Simulation summary

Formula, Symmetry, System, Functional, Theoretical band gap [eV], observed
AgP2BiSe6, R-3, "sheet, 3 layers", PBE+D3(BJ), 1.3, "bulk AgP2BiSe6 (R-3): band gap 1.4 eV (powder, 295 K, diffuse reflectance)"
In3Ga2N5, "Cm, no. 8", -, LDA, 0.2, -